Calculated properties

GeSi3 (space group P3m1)
functional: PBE
lowest optical phonon at the zone centre (negative if imaginary): 86.05 cm⁻¹

monoclinic LaTaO4 (space group P2/c), +0.5% [001] uniaxial strain
functional: r2SCAN
lowest optical phonon at the zone centre (negative if imaginary): 101.4 cm⁻¹

rhombohedral KLiTa2Se6 (space group R3)
functional: MACE-MPA-0 (machine-learned potential)
lowest optical phonon at the zone centre (negative if imaginary): 18.61 cm⁻¹

tetragonal NaCuSe (space group P4/nmm), under biaxial strain of +2.4% in the (110) plane
functional: PET-MAD-S 1.6+D3(BJ) (machine-learned potential)
lowest optical phonon at the zone centre (negative if imaginary): 59.57 cm⁻¹

tetragonal Th2Sn (space group I4/mcm), lattice parameters set to Th2Ge values
functional: PBEsol
lowest optical phonon at the zone centre (negative if imaginary): 74.52 cm⁻¹

ZrTaN2 (space group P-3m1)
functional: PET-OMat-S (machine-learned potential)
lowest optical phonon at the zone centre (negative if imaginary): 120.6 cm⁻¹

2H-YCuO2, at 9 GPa
functional: PBE
lowest optical phonon at the zone centre (negative if imaginary): 23.24 cm⁻¹
mean electronic relative permittivity: 5.014

rhombohedral WS2, under biaxial strain of -2.25% in the (0001) plane
functional: PBE+D3(BJ)
lowest optical phonon at the zone centre (negative if imaginary): 300.0 cm⁻¹
mean electronic relative permittivity: 11.57
long-wavelength refractive index (mean over directions): 3.401
birefringence (extraordinary less ordinary index): -1.073
experiment: WS2 (P63/mmc): size of the birefringence 1.31 (roughly, optically negative, for light of 1,550 nm, by spectroscopic ellipsometry, on exfoliated multilayer flakes); unstrained WS2 (3R, R3m): electronic permittivity 6.8 (along c, 77 K, derived from reflectance at 0.83 um, liquid-nitrogen temperature); unstrained WS2 (layered, uniaxial, P63/mmc): refractive index 2.44 (at 1550 nm, along c, spectroscopic ellipsometry)